Simulation summary

Calculations on PbO in Pmn21 (-0.8% biaxial strain in the (010) plane) with LDA (remark: doubtful) yield an average volume per atom of 17.6 Å^3/atom. Experimentally, unstrained PbO (P4/nmm) has a volume of 19.84 Å³/atom (diffraction).
Calculations on HfZrGe2O8 in I-4 (+0.75% biaxial strain in the (100) plane) with SevenNet-l3i5 (machine-learned potential) yield an average volume per atom of 10.8 Å^3/atom.
Calculations on NbMoN2 in P-6 with PBEsol yield an average volume per atom of 10.9 Å^3/atom.
Calculations on Al3P2As in P3m1, No. 156 with r2SCAN yield an average volume per atom of 21.3 Å^3/atom.
Calculations on Ti2Hf2C3N in R3m, No. 160 with PBE yield an average volume per atom of 11.2 Å^3/atom.
Calculations on Si4Ge3C in P-43m, No. 215 (-3% (001) biaxial strain) with PET-MAD-S 1.6 (machine-learned potential) yield an average volume per atom of 17.4 Å^3/atom.
With PBE, we obtain for MgZnO2 in P3m1 an average volume per atom of 12.3 Å^3/atom.
With PBEsol, we obtain for TiB (titanium monoboride) in Pnma, No. 62 (+0.8% (001) biaxial strain) an average volume per atom of 10.5 Å^3/atom. Measurements on unstrained TiB (Pnma) find a volume of 10.67 Å³/atom (diffraction).
Calculations on WHf4C5 in R-3m, No. 166 with PBEsol yield an average volume per atom of 11.7 Å^3/atom.
Calculations on LiHV2O6 in R3 with r2SCAN yield an average volume per atom of 8.6 Å^3/atom.
With PBEsol, we obtain for TaPbTe3 in P6_3/mmc, No. 194 (2 GPa) an average volume per atom of 27.9 Å^3/atom.
Calculations on ordered Cd0.5Zn0.5SiO3 in R3, No. 146 with CHGNet 0.3.0 (machine-learned potential) yield an average volume per atom of 10.7 Å^3/atom.
Calculations on Fe10NdSi2 in Immm, No. 71 with PBE yield an average volume per atom of 12.9 Å^3/atom.
Calculations on rock salt titanium(IV) carbide with PBE yield an average volume per atom of 10.2 Å^3/atom. When it is measured, the volume is 10.13 Å³/atom (diffraction).
With SevenNet-l3i5 (machine-learned potential), we obtain for GaAlNP in Pmm2 (+2% biaxial strain in the (001) plane) an average volume per atom of 15.4 Å^3/atom.
With PBEsol, we obtain for 27R-carborundum in R3m, No. 160 (uniaxial [1-100] strain of -1%) an average volume per atom of 10.3 Å^3/atom. Experiment gives unstrained SiC (27-layer polytype, R3m) a volume of 10.34 Å³/atom (diffraction).